Task: estimate the HSE06 result for In substituting for Ga in Be2CuGaTe4 [I-42m] (1 in 4).
Answer: computed largest energy gap near the Fermi level 1.635 eV and computed energy of the lowest unoccupied state relative to the highest occupied state 1.635 eV

Task: estimate the HSE06 result for In$_{Hg}$ (site 3 of 3) in Hg$_{3}$ZnTe$_{4}$ [R3m, No. 160] (1 in every 12 substituted).
Answer: computed largest energy gap near the Fermi level 0.225 eV and computed energy of the lowest unoccupied state relative to the highest occupied state 0.000 eV

Q: What does DD-r2SCANH give for Pb4SSe2Te [P2/m]?
A: The computed largest energy gap near the Fermi level is 0.644 eV and the computed energy of the lowest unoccupied state relative to the highest occupied state is 0.644 eV.

Task: estimate the HSE06 result for ZnTe (zinc telluride) [F$\bar{4}$3m, No. 216].
Answer: computed largest energy gap near the Fermi level 2.154 eV and computed energy of the lowest unoccupied state relative to the highest occupied state 2.154 eV
In experiments on it, the band gap is 2.3 eV (300 K).

Task: estimate the HSE06 result for Ag$_{2}$Cr$_{2}$O$_{7}$ (silver(I) dichromate) [P$\bar{1}$, No. 2].
Answer: computed largest energy gap near the Fermi level 2.466 eV and computed energy of the lowest unoccupied state relative to the highest occupied state 2.466 eV

Task: estimate the HSE06 result for Si$_{B}$ (next to 4 N) in B$_{5}$N$_{3}$P$_{2}$ [Imm2, No. 44] (1 in every 35 substituted).
Answer: computed largest energy gap near the Fermi level 0.595 eV and computed energy of the lowest unoccupied state relative to the highest occupied state 0.000 eV

Q: What does HSE06 give for Si$_{P}$ in GaAl$_{2}$PSb$_{2}$ [Cm, No. 8] (1 in every 6 substituted)?
A: The computed largest energy gap near the Fermi level is 1.250 eV and the computed energy of the lowest unoccupied state relative to the highest occupied state is 0.000 eV.

Q: What does HSE06 give for Zn substituting for Li in KLiSO4 [P31c] (1 in 6)?
A: The computed largest energy gap near the Fermi level is 3.344 eV, the computed energy of the lowest unoccupied state relative to the highest occupied state is 2.042 eV, the net spin magnetisation per cell is 1 μB and the maximum site-projected spin moment is 0.184 μB.

Task: estimate the DSH result for Te$_{S}^{×}$ in Mg$_{2}$STe [I$\bar{4}$2d, No. 122] (32-site supercell).
Answer: computed largest energy gap near the Fermi level 3.860 eV and computed energy of the lowest unoccupied state relative to the highest occupied state 3.860 eV

Q: What does SCAN+rVV10 give for N$_{O}$ (site 15 of 15) in Al$_{10}$Ge$_{2}$O$_{19}$ [Cmc2$_{1}$, No. 36] (1 in every 38 substituted)?
A: The computed largest energy gap near the Fermi level is 2.180 eV and the computed energy of the lowest unoccupied state relative to the highest occupied state is 2.180 eV.

Task: estimate the LDA result for Ga substituting for B in KBPO4F [Cc] (1 in 6).
Answer: computed largest energy gap near the Fermi level 5.279 eV and computed energy of the lowest unoccupied state relative to the highest occupied state 5.279 eV

Task: estimate the HISS result for Mn$_{Li}^{×}$ (site 2 of 2) in Li$_{2}$AgMnCl$_{6}$ [P1, No. 1] (30-site supercell).
Answer: computed largest energy gap near the Fermi level 3.195 eV, computed energy of the lowest unoccupied state relative to the highest occupied state 0.776 eV, net spin magnetisation per cell 18 μB and maximum site-projected spin moment 4.617 μB

Task: estimate the PBEsol result for wolframite indium niobate.
Answer: computed largest energy gap near the Fermi level 3.232 eV and computed energy of the lowest unoccupied state relative to the highest occupied state 3.232 eV

Task: estimate the MS-PBEl result for Sn substituting for Ga (next to 3 As and 1 P) in Ga8PAs7 [I-42m] (1 in 16).
Answer: computed largest energy gap near the Fermi level 0.617 eV and computed energy of the lowest unoccupied state relative to the highest occupied state 0.000 eV

Q: What does r2SCAN give for Pb$_{2}$CdSSe$_{2}$ [I4mm, No. 107]?
A: The computed largest energy gap near the Fermi level is 0.208 eV and the computed energy of the lowest unoccupied state relative to the highest occupied state is 0.208 eV.

Q: What does BLYP give for v$_{I}^{×}$ (2-fold site) in RbMnI$_{3}$ [P$\bar{1}$, No. 2] (30-site supercell)?
A: The computed largest energy gap near the Fermi level is 1.024 eV and the computed energy of the lowest unoccupied state relative to the highest occupied state is 0.507 eV.

Task: estimate the HSE06 result for C$_{N}$ in Al$_{2}$NP [Pmc2$_{1}$, No. 26] (1 in every 16 substituted).
Answer: computed largest energy gap near the Fermi level 1.157 eV and computed energy of the lowest unoccupied state relative to the highest occupied state 0.000 eV

Task: estimate the HSE06+D3(BJ) result for Zr$_{2}$TiS$_{6}$ [P$\bar{3}$m1, No. 164].
Answer: computed largest energy gap near the Fermi level 0.893 eV and computed energy of the lowest unoccupied state relative to the highest occupied state 0.893 eV

Q: What does WC give for F$_{O}$ (site 1 of 4) in MgHfTi$_{2}$O$_{7}$ [C2, No. 5] (1 in every 21 substituted)?
A: The computed largest energy gap near the Fermi level is 3.488 eV and the computed energy of the lowest unoccupied state relative to the highest occupied state is 0.240 eV.

Task: estimate the HSE06 result for Ag$_{Sn}$ in ilmenite-type zinc metastannate (1 in every 8 substituted) (remark: doubtful).
Answer: computed largest energy gap near the Fermi level 1.052 eV
Experimentally, undoped ZnSnO3 (R-3) has an optical gap of 3.7 eV (at an unstated temperature, by optical absorption).

Q: What does HSE06 give for C$_{N}$ in LaHfNO$_{2}$ [I2$_{1}$2$_{1}$2$_{1}$, No. 24] (1 in every 6 substituted)?
A: The computed largest energy gap near the Fermi level is 1.167 eV, the computed energy of the lowest unoccupied state relative to the highest occupied state is 1.082 eV, the net spin magnetisation per cell is 1 μB and the maximum site-projected spin moment is 0.311 μB.
As measured, undoped LaHfNO2 (Pnma) has a band gap of 3.35 eV.

Task: estimate the DD-r2SCANH result for Se$_{In}$ in In$_{2}$Si$_{2}$O$_{7}$ (indium disilicate) [C2/m, No. 12] (1 in every 6 substituted) (remark: doubtful).
Answer: computed largest energy gap near the Fermi level 3.873 eV

Q: What does HSE06 give for Ag substituting for Ti in geikielite (MgTiO3) [R-3] (1 in 8)?
A: The computed largest energy gap near the Fermi level is 2.450 eV, the computed energy of the lowest unoccupied state relative to the highest occupied state is 0.964 eV, the net spin magnetisation per cell is 1 μB and the maximum site-projected spin moment is 0.292 μB.
Measurements on undoped MgTiO3 (geikielite, R-3) find a band gap of 3.7 eV.

Task: estimate the HSE06 result for Pt$_{2}$AgSe$_{3}$ [P$\bar{3}$m1, No. 164].
Answer: computed largest energy gap near the Fermi level 0.615 eV and computed energy of the lowest unoccupied state relative to the highest occupied state 0.615 eV